First-principles data

## PbSnSeTe (P2/m)
r²SCAN results
average volume per atom: 31 Å^3/atom

## Ta2CrRu (P4/mmm)
OFR2 results
average volume per atom: 15 Å^3/atom

## orthorhombic NiGe (Pnma), uniaxial strain ε = -1% along [001]
PET-OMAD-S (machine-learned potential) results
average volume per atom: 13 Å^3/atom
experiment: unstrained NiGe (Pnma): volume 13.40 Å³/atom (diffraction)

## SrBiFeSnO6 (R3)
GGA-PBEsol results
remark: not the ground state
average volume per atom: 13 Å^3/atom

## CaAg<sub>2</sub>Si<sub>2</sub> (I4/mmm)
GGA-PBEsol results
average volume per atom: 19 Å^3/atom

## CdHg<sub>4</sub>Se<sub>5</sub> (I-4)
vdW-DF2 results
average volume per atom: 34 Å^3/atom

## K<sub>2</sub>CoF<sub>6</sub> (Fm-3m)
GGA-PBEsol results
remark: doubtful
average volume per atom: 15 Å^3/atom

## VO2 (Fm-3m)
GGA-PBEsol results
average volume per atom: 9 Å^3/atom
experiment: VO2 (P21/c): volume 9.84 Å³/atom (diffraction)

## K2SrZn2Se3S (P1), P1 order with 44% unlike pairs
GGA-PBEsol results
remark: doubtful: it relaxed to a cell whose proportions differ from the given one's by over 8%
average volume per atom: 27 Å^3/atom

## C<sub>17</sub>H<sub>22</sub>O<sub>5</sub>S (P1), at a pressure of 1.5 GPa
rVV10 results
average volume per atom: 8 Å^3/atom
experiment: C17H22O5S (P1) at ambient pressure: volume 9.11 Å³/atom (100 K, diffraction)

## HfTi<sub>2</sub>Se<sub>6</sub> (P-31c)
rev-vdW-DF2 results
average volume per atom: 23 Å^3/atom

## rock-salt YTe
HSE results
average volume per atom: 29 Å^3/atom
experiment: volume 28.57 Å³/atom (diffraction)

## Pb<sub>5</sub>STe<sub>2</sub>Se<sub>2</sub> (Imm2)
GFN1-xTB (tight binding) results
average volume per atom: 27 Å^3/atom

## Ti<sub>3</sub>Pd<sub>2</sub>PtGe<sub>2</sub>Si (Amm2), uniaxial strain ε = +2% along [001]
PET-OMat-S (machine-learned potential) results
average volume per atom: 16 Å^3/atom

## Cd<sub>2</sub>HgZnS<sub>4</sub> (Cm)
HSE results
average volume per atom: 24 Å^3/atom

## Na<sub>5</sub>NpO<sub>6</sub> (C2/m), (100)-plane biaxial strain: +2.25%
r²SCAN results
average volume per atom: 13 Å^3/atom
experiment: unstrained Na5NpO6 (C2/m): volume 13.07 Å³/atom (298 K, diffraction)

## Ag<sub>3</sub>Al<sub>5</sub> (Pmmm)
MACE-MPA-0 (machine-learned potential) results
average volume per atom: 17 Å^3/atom

## Fe<sub>3</sub>Co<sub>6</sub>Ni<sub>2</sub>Pd<sub>4</sub> (Cm), 33% unlike-species pairs, Cm ordering
GGA-PBEsol results
average volume per atom: 12 Å^3/atom

## MnPd<sub>5</sub>Ni<sub>6</sub> (Pmm2)
MACE-MPA-0 (machine-learned potential) results
average volume per atom: 13 Å^3/atom

## Pt<sub>4</sub>NiAl<sub>2</sub>Ru<sub>3</sub> (Amm2)
GGA-PBEsol results
average volume per atom: 14 Å^3/atom

## Zr4Ga3Al (Pmm2)
MS-B86bl results
average volume per atom: 19 Å^3/atom

## Co<sub>2</sub>Al<sub>3</sub> (P-3m1), (11-20)-plane biaxial strain: -2%
r²SCAN results
average volume per atom: 13 Å^3/atom

## ZrFeC<sub>2</sub> (P4/nmm)
PET-OMat-S (machine-learned potential) results
average volume per atom: 10 Å^3/atom

## 3R-ScCuO<sub>2</sub>, (0001)-plane biaxial strain: +4.5%
r²SCAN results
average volume per atom: 14 Å^3/atom
experiment: unstrained ScCuO2 (R-3m): volume 12.75 Å³/atom (diffraction)